Simulation summary

formula	symmetry	functional	remark	result	experiment
KAgCl4	I4/mcm	PBE	-	computed energy band gap 0.8 eV	-
K2ScIO6	Fm-3m	PBE	-	ρ_calc 4.37 g cm⁻³; atomization energy per atom 4.19 eV/atom	-
PrMnCo4	P-6m2	r2SCAN	-	volume per atom 15 Å3/atom	-
MgV2O5	Cmcm	r²SCAN+U	-	volume per atom 13 Å3/atom	-
Y2Mo3O12	R32	PBE	-	computed direct band gap 3.91 eV	-
Rb2NaGaBi2	Ibam	r²SCAN+rVV10	-	volume per atom 36 Å3/atom	-
InAlAs2	Pmc2_1	HSE06	-	computed direct band gap 1.56 eV	-
VO2	P2_1	r²SCAN+U	-	E_form -2.4 eV/atom	V2O4 (α, P21/c): formation enthalpy = -341.1 kcal/mol (298 K)
LaNi4Cu	P6/mmm	r2SCAN	the magnetic order is undecided	largest atomic magnetic moment 0.39 μ_B; saturation magnetic polarisation Js 0.14 T; unsigned degree of spin polarisation at EF 43 %; energy of the lowest non-ferromagnetic order relative to the ferromagnetic state 2 meV per magnetic atom	-
Ni2ScSbO6	R3	r²SCAN+rVV10	-	largest atomic magnetic moment 1.61 μ_B; saturation magnetic polarisation Js 0.00 T; energy of the lowest non-ferromagnetic order relative to the ferromagnetic state -26 meV per magnetic atom	ordered moment = 1.72 μB (for Ni, 4 K, neutron powder diffraction)
Tl2HgTe2	P2_1/c	r²SCAN+rVV10	-	net spin moment 0.0 Bohr magnetons per atom	-
ScAlGe	Cmcm	r2SCAN	-	K0 96 GPa	-